Simulation summary

crystal; space group; system; observed; theory; remark; result
B2 RuTi; -; +1% uniaxial deformation along [001]; unstrained RuTi (Pm-3m): volume = 14.47 Å³/atom (diffraction); DFT-PBEsol; -; volume 14.2 Å³/atom
Bi₂ZnSiO₆; #146; -; -; MACE-MPA-0 (machine-learned potential); -; "elastic constant C44 24.01 GPa; Poisson's ratio (Hill average) 0.376; longitudinal speed of sound in a polycrystal 3.908 km/s; transverse speed of sound in a polycrystal 1.744 km/s; elastic Debye temperature 255.9 K"
InAlO3; R3c; -; -; DFT-PBE; doubtful: it includes the strain energy of another functional's geometry; formation energy -2.19 eV/atom
WMo; Cmme; -; -; DFT (r2SCAN); -; density of states within about 0.2 eV of the Fermi level 0.490 states/eV per atom
cubic Ag2O; Pn-3m; +1.5% uniaxial strain along [110], other dimensions held; -; PET-MAD-S 1.6 (machine-learned potential); -; "energy relative to the unstrained cell 0.933 meV/atom; uniaxial stress, positive in tension 1.136 GPa"
ZnMg₃O₄; #221; ε = +2.4% along [111], all other strain components zero; -; DFT-PBEsol; -; "lowest optical phonon at the zone centre (negative if imaginary) 174.3 cm⁻¹; mean electronic relative permittivity 3.768; long-wavelength refractive index (mean over directions) 1.941; birefringence (extraordinary less ordinary index) 0.014"
CuPt-ordered Ga2PAs; R3m; +0.75% biaxial strain in the (0001) plane; -; GFN1-xTB (tight binding); -; "energy relative to the unstrained cell 1.013 meV/atom; mean in-plane stress, positive in tension 0.966 GPa"
rutile vanadium(IV) oxide; -; -; -; DFT-PBE; -; density of states within about 0.2 eV of the Fermi level 0.896 states/eV per atom
Al₅P₃N₂; #160; -; -; DFT (r2SCAN); doubtful: the gap is so narrow that the bands may be inverted; electron effective mass 0.21 m_e
hexagonal boron nitride; -; -; BN (hexagonal (layered), P63/mmc): smallest direct gap = 6.42 eV (film, 300 K, photocurrent excitation spectroscopy); rev-vdW-DF2; -; computed smallest direct gap 3.522 eV
Hf4TiN5; C2/m; -; -; PET-OMAD-S (machine-learned potential); -; lowest optical phonon at the zone centre (negative if imaginary) 107.2 cm⁻¹
Ru; Fm-3m; -; "Ru (hcp, P63/mmc): Poisson's ratio = 0.25 (298 K, annealed), longitudinal speed of sound = 6530 m/s, or 6.53 km/s (293 K), transverse speed of sound = 3740 m/s; Ru (hexagonal, P63/mmc): Debye temperature = 600 K"; DFT-PBE; -; "elastic constant C44 249.5 GPa; Poisson's ratio (Hill average) 0.245; longitudinal speed of sound in a polycrystal 6.794 km/s; transverse speed of sound in a polycrystal 3.946 km/s; elastic Debye temperature 543.1 K"